Simulation summary

At the r2SCAN level, Sm<sub>2</sub>RuGe<sub>2</sub> (space group C2/m) (remark: metallic, and in good metals electrons carry most of the heat) shows a bulk over shear modulus of 1.88, a longitudinal sound speed of 4.36 km/s, a transverse sound speed of 2.43 km/s, a mean sound speed of 2.71 km/s, a Debye temperature of 289 K and a minimum lattice thermal conductivity of 0.66 W/(m K).

At the r²SCAN+U level, γ-LiV<sub>2</sub>O<sub>5</sub> shows a bulk over shear modulus of 2.06, a longitudinal sound speed of 6.00 km/s, a transverse sound speed of 3.26 km/s, a mean sound speed of 3.64 km/s, a Debye temperature of 479 K and a minimum lattice thermal conductivity of 1.4 W/(m K).

According to r2SCAN, ZrCuGa<sub>2</sub> (space group Cmcm) (remark: metallic, and in good metals electrons carry most of the heat) has a bulk over shear modulus of 2.49, a longitudinal sound speed of 5.01 km/s, a transverse sound speed of 2.56 km/s, a mean sound speed of 2.87 km/s, a Debye temperature of 339 K and a minimum lattice thermal conductivity of 0.89 W/(m K).

At the r2SCAN level, MnTi<sub>4</sub>S<sub>8</sub> (space group C2/m) shows a bulk over shear modulus of 1.32, a longitudinal sound speed of 5.55 km/s, a transverse sound speed of 3.41 km/s, a mean sound speed of 3.76 km/s, a Debye temperature of 422 K and a minimum lattice thermal conductivity of 0.98 W/(m K).

At the r2SCAN level, CaFe<sub>5</sub>As<sub>3</sub> (space group P2<sub>1</sub>/m) (remark: metallic, and in good metals electrons carry most of the heat) shows a bulk over shear modulus of 1.86, a longitudinal sound speed of 5.19 km/s, a transverse sound speed of 2.91 km/s, a mean sound speed of 3.24 km/s, a Debye temperature of 389 K and a minimum lattice thermal conductivity of 1.0 W/(m K).

According to r2SCAN, LaYSi<sub>3</sub> (space group Cmcm) (remark: metallic, and in good metals electrons carry most of the heat) has a bulk over shear modulus of 1.57, a longitudinal sound speed of 5.90 km/s, a transverse sound speed of 3.46 km/s, a mean sound speed of 3.84 km/s, a Debye temperature of 410 K and a minimum lattice thermal conductivity of 0.92 W/(m K).

According to r2SCAN, BaGa<sub>2</sub>AlGe (space group Imm2) (remark: metallic, and in good metals electrons carry most of the heat) has a bulk over shear modulus of 1.72, a longitudinal sound speed of 4.17 km/s, a transverse sound speed of 2.39 km/s, a mean sound speed of 2.65 km/s, a Debye temperature of 279 K and a minimum lattice thermal conductivity of 0.62 W/(m K).

At the r²SCAN+U+rVV10 level, α-CrO(OH) (space group R3m) shows a bulk over shear modulus of 2.53, a longitudinal sound speed of 6.95 km/s, a transverse sound speed of 3.54 km/s, a mean sound speed of 3.96 km/s, a Debye temperature of 576 K and a minimum lattice thermal conductivity of 1.9 W/(m K).

At the r2SCAN level, MgTi<sub>2</sub>CoIr<sub>2</sub>Al<sub>2</sub> (space group P-4m2) (remark: metallic, and in good metals electrons carry most of the heat) shows a bulk over shear modulus of 1.92, a longitudinal sound speed of 5.78 km/s, a transverse sound speed of 3.21 km/s, a mean sound speed of 3.57 km/s, a Debye temperature of 438 K and a minimum lattice thermal conductivity of 1.2 W/(m K).

According to r2SCAN, La2RhPt3Ga4 (space group P-4m2) (remark: metallic, and in good metals electrons carry most of the heat) has a bulk over shear modulus of 3.89, a longitudinal sound speed of 4.03 km/s, a transverse sound speed of 1.77 km/s, a mean sound speed of 1.99 km/s, a Debye temperature of 221 K and a minimum lattice thermal conductivity of 0.59 W/(m K).

According to r2SCAN, Mn2Ru3Ga (space group Cmmm) (remark: metallic, and in good metals electrons carry most of the heat) has a bulk over shear modulus of 1.88, a longitudinal sound speed of 6.05 km/s, a transverse sound speed of 3.37 km/s, a mean sound speed of 3.76 km/s, a Debye temperature of 471 K and a minimum lattice thermal conductivity of 1.3 W/(m K).

According to r2SCAN, YRhIrGe2 (space group I-4m2) (remark: metallic, and in good metals electrons carry most of the heat) has a bulk over shear modulus of 1.95, a longitudinal sound speed of 5.11 km/s, a transverse sound speed of 2.82 km/s, a mean sound speed of 3.14 km/s, a Debye temperature of 360 K and a minimum lattice thermal conductivity of 0.89 W/(m K).

At the r2SCAN level, ZrIrIn (space group P-62m) (remark: metallic, and in good metals electrons carry most of the heat) shows a bulk over shear modulus of 2.67, a longitudinal sound speed of 4.55 km/s, a transverse sound speed of 2.27 km/s, a mean sound speed of 2.55 km/s, a Debye temperature of 285 K and a minimum lattice thermal conductivity of 0.71 W/(m K).

At the r2SCAN level, Y<sub>2</sub>Pd<sub>9</sub>In (space group P4/mmm) (remark: metallic, and in good metals electrons carry most of the heat) shows a bulk over shear modulus of 2.85, a longitudinal sound speed of 4.52 km/s, a transverse sound speed of 2.21 km/s, a mean sound speed of 2.48 km/s, a Debye temperature of 289 K and a minimum lattice thermal conductivity of 0.76 W/(m K).

At the r2SCAN level, Ba3SiO5 (space group P-43m) shows a bulk over shear modulus of 2.60, a longitudinal sound speed of 4.85 km/s, a transverse sound speed of 2.44 km/s, a mean sound speed of 2.74 km/s, a Debye temperature of 309 K and a minimum lattice thermal conductivity of 0.78 W/(m K).

According to r2SCAN, SrSnO<sub>3</sub> (space group P2<sub>1</sub>/c) has a bulk over shear modulus of 1.95, a longitudinal sound speed of 5.82 km/s, a transverse sound speed of 3.21 km/s, a mean sound speed of 3.58 km/s, a Debye temperature of 442 K and a minimum lattice thermal conductivity of 1.2 W/(m K).

According to r2SCAN, Hf<sub>2</sub>TiSi<sub>2</sub> (space group P4/mbm) (remark: metallic, and in good metals electrons carry most of the heat) has a bulk over shear modulus of 1.41, a longitudinal sound speed of 5.75 km/s, a transverse sound speed of 3.47 km/s, a mean sound speed of 3.84 km/s, a Debye temperature of 443 K and a minimum lattice thermal conductivity of 1.1 W/(m K).

According to r2SCAN, Sn<sub>2</sub>P<sub>5</sub>O<sub>15</sub> (space group Pc) has a bulk over shear modulus of 1.93, a longitudinal sound speed of 4.54 km/s, a transverse sound speed of 2.51 km/s, a mean sound speed of 2.80 km/s, a Debye temperature of 345 K and a minimum lattice thermal conductivity of 0.91 W/(m K).

At the r2SCAN level, Ca<sub>5</sub>RhAg<sub>4</sub> (space group P4/mmm) (remark: metallic, and in good metals electrons carry most of the heat) shows a bulk over shear modulus of 2.31, a longitudinal sound speed of 3.73 km/s, a transverse sound speed of 1.95 km/s, a mean sound speed of 2.18 km/s, a Debye temperature of 226 K and a minimum lattice thermal conductivity of 0.51 W/(m K).

According to r2SCAN, Y<sub>8</sub>NiPd<sub>2</sub> (space group C2/m) (remark: metallic, and in good metals electrons carry most of the heat) has a bulk over shear modulus of 2.50, a longitudinal sound speed of 3.87 km/s, a transverse sound speed of 1.98 km/s, a mean sound speed of 2.21 km/s, a Debye temperature of 222 K and a minimum lattice thermal conductivity of 0.49 W/(m K).

According to r2SCAN, Fe<sub>3</sub>Ni<sub>7</sub> (space group C2/m) (remark: metallic, and in good metals electrons carry most of the heat) has a bulk over shear modulus of 2.14, a longitudinal sound speed of 6.17 km/s, a transverse sound speed of 3.31 km/s, a mean sound speed of 3.70 km/s, a Debye temperature of 496 K and a minimum lattice thermal conductivity of 1.4 W/(m K).

At the r2SCAN level, CuCrS2 (space group R3m) shows a bulk over shear modulus of 2.13, a longitudinal sound speed of 6.00 km/s, a transverse sound speed of 3.22 km/s, a mean sound speed of 3.60 km/s, a Debye temperature of 422 K and a minimum lattice thermal conductivity of 1.1 W/(m K). When CuCrS2 (R3m) is measured, the Debye temperature is 261 K (polycrystal, from elastic constants, from pulse-echo speeds of sound at room temperature).

At the r2SCAN level, Y2Pt12Si7 (space group P-3) (remark: metallic, and in good metals electrons carry most of the heat) shows a bulk over shear modulus of 3.26, a longitudinal sound speed of 4.54 km/s, a transverse sound speed of 2.12 km/s, a mean sound speed of 2.38 km/s, a Debye temperature of 283 K and a minimum lattice thermal conductivity of 0.77 W/(m K).

At the r2SCAN level, YPdAuIn (space group F-43m) (remark: metallic, and in good metals electrons carry most of the heat) shows a bulk over shear modulus of 5.20, a longitudinal sound speed of 3.58 km/s, a transverse sound speed of 1.40 km/s, a mean sound speed of 1.59 km/s, a Debye temperature of 174 K and a minimum lattice thermal conductivity of 0.48 W/(m K).